{"compound": "triclinic MnIr₂Ni₆ (001) surface", "space_group": "P1̄, #2", "system": "10.8-Å-thick slab", "method": "r2SCAN meta-GGA", "remark": "not the ground state", "mean nearest-neighbour (NN) spacing [Å]": 2.432, "film thickness (nucleus to nucleus) [Å]": 9.968, "closest atom–atom distance [Å]": 2.371}
{"compound": "orthorhombic NaSr₃Sb₂H (100) surface", "space_group": "Immm, #71", "system": "11.8-Å-thick slab", "method": "SevenNet-0 (machine-learned potential)", "surface formation energy [J/m^2]": 0.56}
{"compound": "rhombohedral ordered Ga₀.₄Al₀.₆P (112̄0) surface", "space_group": "R3m, #160", "system": "3.9-Å-thick slab", "method": "r2SCAN meta-GGA", "surface formation energy [J/m^2]": 0.78}
{"compound": "tetragonal TaVGe", "space_group": "P4/nmm, #129", "system": "Vac_Ge⁰ center, 24-atom cell, μ_i = μ_i(pure element)", "method": "PET-OMat-S (machine-learned potential)", "E_f [eV]": 3.15}
{"compound": "tetragonal Zr₂Ge", "space_group": "P4/nmm, #129", "method": "BEEF-vdW", "formation enthalpy [eV atom⁻¹]": -0.63}
{"compound": "cubic Ba₂NiOsO₆", "space_group": "Fm3̄m, #225", "system": "S_O center, sublattice concentration 1/24", "method": "DFT-LDA", "remark": "doubtful: it includes the strain energy of another functional's geometry", "energy of substitution [eV]": 3.72}
{"compound": "tetragonal ordered Hg₀.₈Zn₀.₂S (100) surface", "space_group": "I4̄m2, #119", "system": "4.1-Å-thick slab", "method": "HSE12", "calculated band-gap energy [eV]": 2.53}
{"compound": "trigonal SnSSe", "space_group": "P3m1, #156", "system": "Se_S⁰ center (site 3 of 4), simulation box of 36 atoms", "method": "HSE06+D3(BJ)", "calculated largest gap near E_F [eV]": 1.193, "calculated energy of the lowest unoccupied state relative to the highest occupied state [eV]": 1.193, "lab value": "SnSSe (alloy, P-3m1): band gap 1.59 eV (nanostructure, diffuse reflectance)"}